C6H10Cl4N4Pt (P-1): calculated and measured properties

Volume
- calculated, r2SCAN+D3(BJ)-ATM: 12.42 Å³/atom
- calculated, PET-OMat-S+D3(BJ) (machine-learned potential): 12.4 Å³/atom
- calculated, rVV10: 12.41 Å³/atom
- calculated, r2SCAN+D3(BJ): 12.29 Å³/atom
- calculated, r2SCAN+rVV10: 12.15 Å³/atom
- calculated, HSE06+D3: 12.78 Å³/atom
- expt.: 12.77 Å³/atom (293 K, diffraction)